DFT results

Mo2C (space group P-31m), Re_Mo defect, 1 out of 18 / HSE06 hybrid DFT / average DOS within approximately ±0.4 eV of the Fermi level 0.508 states/eV per atom
CaBi2O4(110) surface (space group C2/m), 13.3 Å slab / HSE06 hybrid DFT / IP 6.3 eV
Bi2InS4Cl (space group C2/m), (010) surface, 5.8 Å film / HSE06 hybrid DFT / IP 6.1 eV
YbPb (space group P4/mmm), neutral V_Pb defect, supercell size: 32 atoms / BEEF-vdW (remark: doubtful) / average DOS within approximately ±0.4 eV of the Fermi level 0.448 states/eV per atom
CaLaAl2Si2 (space group C2/m) / HSE06 hybrid DFT / average DOS within approximately ±0.4 eV of the Fermi level 0.351 states/eV per atom
Li2ZnGeS4 (space group Fmm2) / DFT (PBEsol) (remark: doubtful: it relaxed to a cell whose proportions differ from the given one's by over 8%) / mean atomic volume 20 A^3/atom [experiment: Li2ZnGeS4 (Pc): volume 19.84 Å³/atom (296 K, diffraction)]
Y2SiSe(11-20) surface (space group R-3m), 12.1 Å slab / DFT (PBEsol) / computed energy gap 0.0 eV
ordered Mg0.5Cd0.5S0.75Se0.25(010) surface (space group Cm), 4.1 Å slab / PBEsol+D3(BJ) / IP 6.3 eV